Computed values

crystal  space group  case  method  remark  result  observed
LiNi4O5 (001)  I4/m, no. 87  -  r²SCAN  on (001), next to Ni and O  r²SCAN barrier height ΔE‡ for dissociating adsorbed H2 0.54 eV; activation barrier Ea for dissociative adsorption of H2(g) calculated with the r2SCAN functional 0.4 eV; transition-state energy ETS for dissociative adsorption of H2 (r²SCAN) 0.40 eV  -
KAgZrS3  P2_1/m, no. 11  -  r2SCAN+rVV10  -  elastic shear modulus 16 GPa; Young's modulus (Y) 42 GPa  -
β-V2O5  P21/m  -  r2SCAN+rVV10  -  elastic shear modulus 48 GPa; Young's modulus (Y) 115 GPa  -
Mg16Zn16SeS31  Imm2, no. 44  -  r2SCANh  -  theoretical bandgap 3.82 eV  -
Mo2MnB2 (221)  P4/mbm, no. 127  -  r²SCAN  -  specific surface energy 3.27 J m-2  -
HfNb4Sb4  I4/m, no. 87  -  r²SCAN  -  magnetic moment 0.00 μ_B/atom  -
W5Pt3 (311)  Cmmm, no. 65  -  r²SCAN  -  work function Φ 4.62 eV  -
Hf3Pd2In3 (10-10)  P-62m, no. 189  -  PET-MAD, on structures that it relaxed and DFT didn't  on (10−10), next to Hf and In  machine-learned force field (MLFF) energy of side-by-side CO dissociation products at MLFF-optimized geometries -2.41 eV  -
Sc3Pd2In3 (30-31)  P-62m, no. 189  -  r²SCAN  -  specific surface energy 1.34 J m-2  -
Hf3Te4 (11-20)  P6_3/m, no. 176  slab: large  r²SCAN  -  adsorption energy E_ads of H at the r2SCAN level -1.32 eV  -
MgSi  P21/m  -  HSE  -  theoretical bandgap 0.00 eV  -
La3B2N4 (121)  Immm, no. 71  -  r²SCAN  -  specific surface energy 1.10 J m-2  -
Y16FeSe15S16  P1, no. 1  -  r²SCAN  the magnetic order is undecided  magnetic moment 0.06 μ_B/atom  -
(NH3OH)2C4O4N10·H2O  P-1, no. 2  -  r2SCAN+rVV10  -  magnetic moment 0.00 μ_B/atom  -
Rh10GeAs4  R-3m  (01-15) surface  r²SCAN  -  specific surface energy 1.57 J m-2  -
La8RuIr24Al15  Cmm2  -  r²SCAN  -  ΔHf -0.88 eV/atom  -
Ga2MoO6  Pbcn, no. 60  -  r2SCAN+rVV10  -  density ρ 6.05 g/cc; E_hull (compound itself excluded from the hull) 34 meV per atom; atomization energy per atom 5.33 eV/atom  -
PtGeSe  Pca2_1, no. 29  neutral Se vacancy (V_Se)  r2SCAN+rVV10  -  ΔM_tot per vacancy 0.00 Bohr magnetons  -
chalcopyrite BeSnAs2  I-42d  (110) surface  band alignment in G0W0 (on r2SCAN's bands)  -  E_vac − E_VBM at the G0W0 level 5.75 eV; G0W0 electron affinity of the most stable surface 4.34 eV  -
Fe2WO6  Pbcn  (130) surface  r2SCAN+U+rVV10  -  specific surface energy 1.23 J m-2  -
BaTe2O6  Cmcm  -  HSE  -  theoretical min. direct gap 4.00 eV; theoretical electronic band gap Eg with SOC included 3.43 eV  -
PbB2Se4  P21/c  -  r²SCAN  -  energy of the next band above the CBM at the same k-point, relative to the CBM 0.25 eV; smallest energy separation to the next band among states near the valence band maximum 0.00 eV; mh* along the lightest direction 0.50 m_0; maximum eigenvalue of the hole effective-mass tensor 3.14 m_0; energy separation between the VBM and the opposite-spin valence band edge 0.00 eV; splitting between the top two valence bands at the VBM 0.18 eV  -
CaAgP  P6_3/mmc, no. 194  -  r²SCAN  -  average volume per atom 20.8 Å³/atom  CaAgP (P-62m): volume = 19.93 Å³/atom (diffraction)
YFeSi  P4/nmm, no. 129  -  vdW-DF-cx  -  density ρ 5.56 g/cc; E_hull (compound itself excluded from the hull) -38 meV per atom; electronic density of states at the Fermi level N(EF) 0.91 per eV per atom  -